| Crystal | Space group | Case | measured | Functional | Remark | Result |
|---|---|---|---|---|---|---|
| PbB₂C₂ | I4/mcm | - | - | SevenNet-0 (machine-learned potential) | - | volume 13 Å3/atom |
| NbTi₃O₈ | Cmmm | - | - | DFT (PBEsol) | - | density of states within about 0.4 eV of the Fermi energy 0.483 states/eV per atom |
| M'-YTaO4 | P2/c | (010) surface, 11.1 Å film | - | HSE06@PBE | - | ionisation energy 8.8 eV |
| alpha-LiGaO₂(11-20) surface | - | 7.3 Å film | - | SevenNet-0 (machine-learned potential) | - | surface energy γ 1.4 J/m^2 |
| In2GaAl2P5 | Cm | neutral In vacancy (site 2 of 2), 30-atom cell, from the pure elements | - | MACE-MPA-0 (machine-learned potential) | - | ΔE_f 2.7 eV |
| 3R-MoS2 | R3m | sheet, 4 layers | MoS2 (2H monolayer, P63/mmc): ionisation energy = 6.02 eV (monolayer, UPS) | DFT (PBEsol) | doubtful | ionisation energy 5.1 eV |
| H2NiO2 | P-3m1 | sheet, 2 layers | - | r²SCAN+rVV10 | - | cleavage energy 0.7 J/m^2 |
| Hg₂PBr(11-20) surface | R3m | 6.4 Å film | - | revPBE | - | E_vac − E_CBM 3.1 eV |